HfPdSe4 (space group P2/m), ε_biax = +1.5% in the (100) plane
functional: rev-vdW-DF2
maximum distance from Pd to its first-shell neighbors: 2.617 angstrom
strain component in the direction normal to (100): -1.744 %

calcite lutetium borate (space group R-3c)
functional: MS2
calculated smallest valence-to-conduction band gap at the same k-point: 5.763 eV

As2In4NP (space group Cm), under biaxial strain of +2.4% in the (001) plane, other dimensions fixed
functional: DFT-LDA
strain energy: 12.72 meV atom⁻¹
mean biaxial stress (tension positive): 3.411 GPa

MoS2Se2W, atomically thin sheet, strained +0.75% along both in-plane axes
functional: HSE06@PBE
conduction band minimum below the vacuum level: 3.72 eV

Co3Fe5 (space group C2/m)
functional: MEAM (force field)
volume per atom: 11.5 Å^3/atom

BST50 (space group Pmm2), +1.5% [100] uniaxial strain
functional: DFT (PBEsol)
strain energy: 2.002 meV atom⁻¹
uniaxial stress σ (positive in tension): 3.579 GPa

SSeZn2 (space group P3m1), ε_biax = -3% in the (0001) plane
functional: DFT (PBE)
strain component in the direction normal to (0001): 1.748 %

CoNi3O4 (space group P2/m), -0.75% [100] uniaxial strain
functional: rigid-ion Morse (force field)
volume per atom: 9.2 Å^3/atom

AlAsGa2Li2 (space group P3m1)
functional: PET-OMAD-S (machine-learned potential)
heat of formation: -0.27 eV/atom

L12 Cu3Pt
functional: PW91
remark: doubtful
mean Fermi velocity ⟨v_F⟩: 5.612 10⁵ m/s

gallium phosphide (space group P-6m2), under 1.5 GPa
functional: vdW-DF-cx
remark: doubtful: it includes the strain energy of another functional's geometry
enthalpy relative to the P63/mmc phase: -44.52 meV atom⁻¹

Cl2IK3 (space group P-6m2), using the Tl3Cl2I cell parameters
functional: HSE06@PBE
calculated VBM–CBM gap: 4.27 eV

CaO8Pt3Sr (space group R3m)
functional: MACE-MPA-0 (machine-learned potential)
Voigt–Reuss–Hill shear modulus: 37.01 GPa
Young's modulus (Voigt–Reuss–Hill average): 100.0 GPa
C11: 206.4 GPa
C12: 110.7 GPa
C13: 72.27 GPa
C33: 131.5 GPa

rock salt vanadium monohydride (space group Fm-3m)
functional: WC
volume per atom: 7.5 Å^3/atom

BaCaCu4O4 (space group I-4m2)
functional: rigid-ion Morse (force field)
remark: doubtful: it relaxed to a cell whose proportions differ from the given one's by over 8%; without LO-TO splitting
highest-frequency Γ mode without LO–TO splitting: 681 cm^-1

AgGaO4Sr2 (space group P4/mmm), shear strain of +3% between the [110] and [001] directions
functional: PET-OMAD-S (machine-learned potential)
strain energy: 0.705 meV atom⁻¹
σ_shear: 0.469 GPa

O8Sn7Zn (space group Cm), -2% [100] uniaxial strain
functional: DFT-LDA
remark: doubtful
hole effective mass m_h* harmonically averaged over directions: 2.344 mₑ

HgPbS2 (space group R-3m), under 8 GPa
functional: DFT-LDA
volume per atom: 20.3 Å^3/atom

Hf2Se6Zr (space group P-3m1)
functional: DFT (PBE)
remark: doubtful
D(E) averaged from about 0.2 eV below to about 0.2 eV above E_F: 0.294 states/eV per atom

GaIn4P2Sb3 (space group Imm2)
functional: PET-MAD-S 1.6 (machine-learned potential)
heat of formation: -0.26 eV/atom

SRO (space group Imma)
functional: AM05
magnetic moment per atom: 0.37 μB per atom
experimental value: SrRuO3 (orthorhombic distorted perovskite (GdFeO3 type), Pnma): saturation moment per atom 0.28 μB (high-field magnetization)

zinc tin arsenide (space group R3m)
functional: DFT (PBEsol)
shear sound speed (polycrystalline): 2.248 km/s
Debye temperature from elastic wave velocities: 255.4 K
experimental value: ZnSnAs2 (I-42d): transverse speed of sound 2.49 km/s, Debye temperature 271 K (from data near 4 K, thermal conductivity)

Sc7InN8 (space group C2/m), +0.75% uniaxial strain along [010]
functional: DFT-LDA
electron band mass: 0.27 mₑ

Co2Sr (space group Fd-3m)
functional: DFT-LDA
D(E) averaged from about 0.2 eV below to about 0.2 eV above E_F: 1.607 states/eV per atom
degree of spin polarisation around E_F: -67.20 %
maximum atom-resolved spin moment: 1.259 Bohr magnetons
Voigt–Reuss–Hill shear modulus: 21.91 GPa
Young's modulus (Voigt–Reuss–Hill average): 60.74 GPa
C11: 115.0 GPa